compound & symmetry & case & experimental value & functional & remark & result \\
\hline
Fe7O10 & Cm & - & - & r2SCAN+U & - & density 4.92 g/cm³; energy above competing phases 88 meV/atom \\
Li3CrH2O2 & I4/mmm & transition: Néel & - & PBE+U linear response, Monte Carlo & - & Néel temperature by linear response 207 K \\
B-gadolinium(III) oxide & - & - & - & HSE06 hybrid DFT & - & net magnetic moment 0.00 μB per atom \\
K3Zn6Sb4As2 & I4/mmm & - & - & r2SCAN+rVV10 & - & formation energy -0.36 eV per atom \\
ZrFeH3 & Cmcm & - & - & r2SCAN meta-GGA & - & formation energy -0.36 eV per atom \\
CdInAlTe4 & I-4 & (100) surface & - & HSE06, with the vacuum from r2SCAN & - & ionisation energy by HSE06 6.33 eV; electron affinity by HSE06 4.15 eV \\
Ra3Pr4O9 & R3 & - & - & r2SCAN meta-GGA & - & volume 19.9 Å³ per atom \\
KCa2CuO2Cl3 & Pmma & - & - & r2SCAN meta-GGA & - & largest atomic moment 0.51 μB; magnetisation 0.00 T; lead of parallel spins over the best other order -95 meV per magnetic atom \\
Na3Ni4O8 & P1 & - & - & PBE+U & the magnetic order is undecided & net magnetic moment 0.20 μB per atom \\
SrRu2As2 & I4/mmm & - & - & HSEsol & - & formation energy -0.84 eV per atom \\
RbMgZr2F11 & Cm & - & - & r2SCAN meta-GGA & - & volume 13.6 Å³ per atom \\
2H-MoTe2 & P63/mmc & - & MoTe2 (P21/m): formation enthalpy = -84 kJ/mol (powder, 298.15 K, quoted from O'Hare and Hope) & r2SCAN+rVV10 & - & formation energy -0.30 eV per atom \\
terbium chromate(V) & Cmc21 & - & - & r2SCAN+U & 4f moments left out & net magnetic moment 0.17 μB per atom \\
Zr3O4TeS & P4mm & - & - & r2SCAN+rVV10 & - & formation energy -3.00 eV per atom \\
silyl chloride & Cmc21 & - & - & r2SCAN+D4 & - & density 1.30 g/cm³; energy above competing phases 8 meV/atom \\
TlAgCd2Se4 & Pmn21 & - & - & HSE06 hybrid DFT & - & calculated least direct gap 0.75 eV \\
MgMnF6 & R-3 & - & density = 3.39 g/cm³ (LiSbF6 type, X-ray density) & r2SCAN+U & - & density 3.43 g/cm³ \\
LiH4BO4 & C2 & - & LiH4BO4 (Pbca): density = 1.79 g/cm³ & vdW-DF-cx & - & density 1.81 g/cm³ \\
LiCuNiF6 & R3 & - & - & r2SCAN+U & - & formation energy -2.23 eV per atom \\
pre-perovskite PbTiO3 & I4/m & - & - & DFT (PBE) & - & calculated band gap 2.42 eV \\
double perovskite Ca2CrOsO6 & - & transition: Curie & - & r2SCAN linear response & - & mean-field Curie temperature by linear response 517 K; Curie-Weiss temperature by linear response -563 K; magnon bandwidth by linear response 112 meV \\
Ta5In3 & P4/mmm & - & - & DFT (PBE) & - & calculated band gap 0.00 eV \\
sodium ferrate(V) & C2/c & double counting: following, kelvin: 600 & - & PBEsol+DMFT at 600 K & - & magnetic ions' share of the states at the poorer edge of the gap by DMFT, taken as 0 if there is no gap or a wide band sets it 31 % \\
rock-salt gadolinium monosulfide & - & - & formation enthalpy = -440 kJ/mol (298 K, solution calorimetry) & r2SCAN+rVV10 & - & formation energy -2.32 eV per atom \\
iron tribromide & R-3 & - & ordered moment = 4.9 μB (single crystal, for Fe, 4.8 K, single-crystal neutron diffraction) & DFT (PBE) & - & largest atomic moment 3.68 μB; magnetisation 0.00 T; lead of parallel spins over the best other order -46 meV per magnetic atom \\
ZnMn2O4 & I41/amd & - & density = 5.23 g/cm³ (hetaerolite, calculated from X-ray cell) & r2SCAN+U & - & density 5.24 g/cm³ \\
Mn3VPN5 & P21 & - & - & r2SCAN meta-GGA & - & volume 11.2 Å³ per atom \\
PbZrSiO5 & C2/c & - & - & r2SCAN+rVV10 & - & volume 13.6 Å³ per atom \\
KZnSb & P-6m2 & - & - & HSEsol & - & net magnetic moment 0.00 μB per atom \\
Li3CaMnN3 & R-3 & - & - & r2SCAN+rVV10 & - & density 3.06 g/cm³; energy above competing phases -25 meV/atom; cohesive energy 3.96 eV/atom \\
europium(III) borate & P21 & - & - & r2SCAN meta-GGA & - & net magnetic moment 1.20 μB per atom \\
K4BeP2 & R-3m & - & volume = 32.36 Å³/atom (diffraction) & LAK & - & volume 31.8 Å³ per atom \\